Calculated properties

Si2CGe in P-4m2 by LAK → mean atomic volume 15.5 Å^3/atom
iron zinc telluride (FeZnTe$_{2}$) in P$\bar{4}$m2, +1.2% biaxial strain in the (001) plane by rev-vdW-DF2 → mean atomic volume 25.2 Å^3/atom
Mn$_{2}$PCl in R$\bar{3}$m, at 3 GPa by GGA-PBE → mean atomic volume 17.0 Å^3/atom
SbVBr$_{8}$ in P2, -3% biaxial strain in the (010) plane by SevenNet-l3i5+D3(BJ) (machine-learned potential) → mean atomic volume 29.9 Å^3/atom
AuAlSe2 in Pmn21, +2.4% uniaxial strain along [100] by PET-OMat-S+D3(BJ) (machine-learned potential) → mean atomic volume 23.2 Å^3/atom
gallium aluminum oxide (Ga$_{3}$AlO$_{6}$) in R3, +2% biaxial strain in the (0001) plane by GGA-PBE → mean atomic volume 10.0 Å^3/atom
gallium aluminum antimonide (GaAlSb$_{2}$) in P$\bar{4}$m2 by r²SCAN+rVV10 → mean atomic volume 29.0 Å^3/atom
lead bismuth sulfide (PbBi$_{6}$S$_{10}$) in R$\bar{3}$m by PBE+D3(BJ) → mean atomic volume 25.5 Å^3/atom
cubic zinc(II) sulfide by WC → mean atomic volume 19.6 Å^3/atom [experiment: volume = 19.09 Å³/atom (diffraction)]
scandium yttrium oxide (ScYO$_{3}$) in R$\bar{3}$c, at 10 GPa by MACE-MPA-0 (machine-learned potential) → mean atomic volume 13.4 Å^3/atom
CrReS6 in P4/m, at 20 GPa by r²SCAN → mean atomic volume 17.0 Å^3/atom
CSi2O6 in C2 by r²SCAN → mean atomic volume 10.3 Å^3/atom
Zr3TiO8 in P-4m2, at 2.5 GPa by GGA-PBEsol → mean atomic volume 10.6 Å^3/atom
niobium zirconium titanium nitride (NbZrTiN$_{3}$) in P3m1 by PET-OMat-S (machine-learned potential) → mean atomic volume 10.9 Å^3/atom
SnSi2 in I4/mmm, -0.75% biaxial strain in the (110) plane by GFN1-xTB (tight binding) → mean atomic volume 16.6 Å^3/atom
Zn4TeSSe2 in Pm, monoclinic by MACE-MPA-0 (machine-learned potential) → mean atomic volume 24.2 Å^3/atom